Computed values

Calculations on CuAu-ordered AgInSe2 (space group P-4m2) with AM05 yield a cell volume per atom of 27.6 Å^3/atom. As measured, AgInSe2 (I-42d) has a volume of 27.00 Å³/atom (diffraction).